Within r²SCAN, ZnMn7N2(101) in P4/mmm (Mn2N-terminated, with 2 Mn beneath) is found to have a work function of 4.06 eV.
Mo8P5(100) in Pm (P-terminated, with Mo beneath) was studied in r²SCAN, where its work function equals 4.48 eV.
The (0001) surface of VB3 in R-3m (ending in B over B and V) was studied in r²SCAN, where its work function equals 5.46 eV.
Within r²SCAN, the (0001) surface of CaSc3Rh4 in R-3m (ending in Rh over Sc and Rh) is found to have a work function of 4.12 eV.
Within r²SCAN+rVV10, TaAuTe5(041) in Cmcm (terminated by Te (out of TaTe), with Te, Te, Te, Ta (out of TaTe), AuTe (out of AuTe2) and TaTe beneath) is found to have a work function of 4.82 eV.
The (0001) surface of Y5Si3 in P63/mcm (ending in Y3Si3 over 2 Y) was studied in r²SCAN, where its work function equals 3.64 eV. When Y5Si3 (P63/mcm) is measured, the work function is 3.5 eV.
Within r²SCAN, V6GeSb(100) in Pm-3 (terminated by half a layer of V, with V2Sb beneath) is found to have a work function of 3.89 eV.
Within r²SCAN+rVV10, the (10-2) surface of Ge3SbSe6 in P21/m (ending in Se over SbSe2) is found to have a work function of 4.97 eV.
Within r²SCAN, Cr4YC4(110) in I4/m (terminated by half a layer of Y, with C beneath) is found to have a work function of 1.99 eV.
Co7Fe9(111) in Pm-3m (terminated by 3 Fe (out of 4 Fe), with 4 Co beneath) was studied in r²SCAN, where its work function equals 4.15 eV.
The (0001) surface of ScRe2 in P63/mmc (ending in Sc over 3 Re) was studied in r²SCAN, where its work function equals 2.56 eV.
Within r²SCAN, Sn3InIr2Ba2(010) in Cm (Sn3InIr2Ba2-terminated, with Sn3InIr2Ba2 beneath) is found to have a work function of 3.73 eV.
Within r²SCAN, Ir5Sr2B4(001) in Fmmm (terminated by half a layer of Ir, with Sr beneath) is found to have a work function of 3.41 eV.
Within r²SCAN, PdZr2H2(001) in I4/mmm (Zr-terminated, with 2 H beneath) is found to have a work function of 4.42 eV.
Mg4CuO5(001) in I4/mmm (MgO-terminated, with MgO, MgO and CuO beneath) was studied in r²SCAN, where its work function equals 3.18 eV.
Within r²SCAN+rVV10, SnHgAg2Te2Se2(001) in Fmm2 (terminated by half a layer of Ag, with 2 Te beneath) is found to have a work function of 4.52 eV.